First-principles data

Within DFT (PBEsol), CuIr in P4/mmm (remark: doubtful) is found to have an elastic constant C$_{11}$ of 403.7 GPa. Sc$_2$GaN$_3$ in Immm was studied in DFT (PBEsol), where its transverse wave speed c$_T$ in a polycrystalline solid equals 4.947 km s⁻¹ and its Θ$_D$ (elastic) equals 743.6 K. Within PET-OMAD-S (machine-learned potential), ordered Hf$_{0.5}$Zr$_{0.5}$N in P4/mmm is found to have a polycrystalline shear modulus in the Voigt-Reuss-Hill approximation of 145.6 GPa, a Young's modulus (Voigt–Reuss–Hill average) of 366.9 GPa, an ω$_{max}$(Γ) of the simulation cell of 524.6 cm^-1, an energy of mixing ΔE$_{mix}$ (reference states: ZrN and HfN, both in space group Fm$\bar{3}$m) of -0.835 meV/atom, a Poisson's ratio from the Hill-averaged bulk and shear moduli of 0.260 and a longitudinal wave velocity of the polycrystalline aggregate of 6.483 km s⁻¹. ordered Mg$_{0.5}$Hg$_{0.5}$S in P$\bar{4}$m2 ((001)-plane biaxial strain: +1%) was studied in PBE+D3, where its hole conductivity effective mass (directional harmonic mean) equals 0.380 m₀, its strain-induced change in total energy equals 0.539 meV/atom and its half-trace of the in-plane stress tensor (compression negative) equals 0.347 GPa. Within DFT (PBEsol), body-centered cubic W is found to have a V/N of 16 Å3/atom. As measured, W (Im-3m) has a volume of 15.85 Å³/atom (diffraction). Ti$_2$PtAl in P3m1 (using the Ti$_2$CuAl cell parameters) was studied in DFT (PBE), where its DOS near E$_F$ (about ±0.2 eV) equals 0.725 states/eV per atom. zinc-blende CdS ((001) in-plane biaxial strain of +2.4%, no out-of-plane cell relaxation) was studied in WC, where its CBM effective mass equals 0.10 m₀. Measurements on unstrained CdS (phase not stated) find an electron mass of 0.21 m_e (weighted average over directions). Within PBE+D3(BJ), wurtzite AlN (+3% [11$\bar{2}$0] uniaxial strain) is found to have a computed electronic band gap of 4.0 eV. Measurements on unstrained AlN (P63mc) find a band gap of 6.1 eV (direct).